formula; space group; system; method; remark; result; experiment
CsAgS; #194; -; HSE06; -; atomic volume 29.9 A^3/atom; -
Al3PAs2; P3m1; on the lattice of Al3PSb2; GW (G0W0 from r2SCAN); -; calculated bandgap energy 1.95 eV; -
Ba2SrLa3Ca6; I4mm; -; r2SCAN; -; "cell length a 6.205 Å; c lattice constant 28.70 Å; theoretical density 3.065 g cm⁻³; average nearest-neighbor distance ⟨dNN⟩ 3.839 Å; shortest bond length from Ca to its first coordination sphere 3.714 Å; longest Ca–X distance (X = first-shell neighbor) 4.560 Å"; -
baddeleyite-type hafnia; -; +3.38% shear strain between [001] and [010]; LDA (VWN); -; calculated bandgap energy 3.91 eV; unstrained HfO2 (monoclinic, P21/c): band gap = 5.7 eV
Y2Ir3Cu; #166; -; LDA; -; heat of formation -0.68 eV/atom; -
ordered AlAs0.4P0.6; #160; -; r2SCAN; without LO-TO splitting; top zone-centre optical mode 464 cm-1; -
VNb5N3; #8; -; vdW-DF3-opt2; -; atomic volume 12.9 A^3/atom; -
Sr2RuAgN; #123; -; r2SCAN; -; "phonon-limited in-plane resistivity ρab at 300 K 37.10 μΩ cm; ρph(300 K) along c 3.979 μΩ cm; total EPC strength λ 0.169; average distance an electron travels between collisions at 300 K 16.94 nm"; -
β-TaNO; #14; -0.8% biaxial strain in the (010) plane; PBEsol; without LO-TO splitting; top zone-centre optical mode 832 cm-1; unstrained TaNO (P21/c): highest zone-centre phonon = 835 cm⁻¹ (powder, Raman at ambient conditions)
Zr2CoRh; #123; -; LDA; -; "DOS within ~0.2 eV of EF 1.095 states/eV per atom; average band velocity magnitude at EF 3.859 10⁵ m/s; largest atomic spin magnetic moment 0.000 μB"; -
KAuSe2O8; #2; -; r2SCAN+D3(BJ)-ATM; doubtful: the cell's symmetry or starting geometry may have kept it from a lower structure; calculated bandgap energy 2.53 eV; -
GaB2Sb3; #156; -; SCAN; -; DOS within ~0.2 eV of EF 0.079 states/eV per atom; -